orthorhombic CuGeO3 was studied in revPBE+D3, where its lattice parameter a equals 8.319 Å, its b equals 2.985 Å and its lattice parameter c equals 4.883 Å. Experimentally, CuGeO3 (Pmma) has a = 8.5, b = 2.93, c = 4.8 Å (diffraction, on the paper's own axes).
Cs5P5Se12 (space group P-4) (on the r2SCAN+rVV10 structure) was studied in TASK, where its calculated direct gap Eg^dir equals 2.33 eV. Experimentally, Cs5P5Se12 (P-4) has an optical gap of 2.17 eV (approximate, absorption edge).
Within mTASK, β-CdTeO3 (space group Pnma) (on the r2SCAN structure) is found to have a calculated direct gap Eg^dir of 4.10 eV.
Within r2SCAN0, Ru is found to have a Debye characteristic temperature of 613 K. In the lab, Ru (P63/mmc) shows a Debye temperature of 600 K (hexagonal, approximate).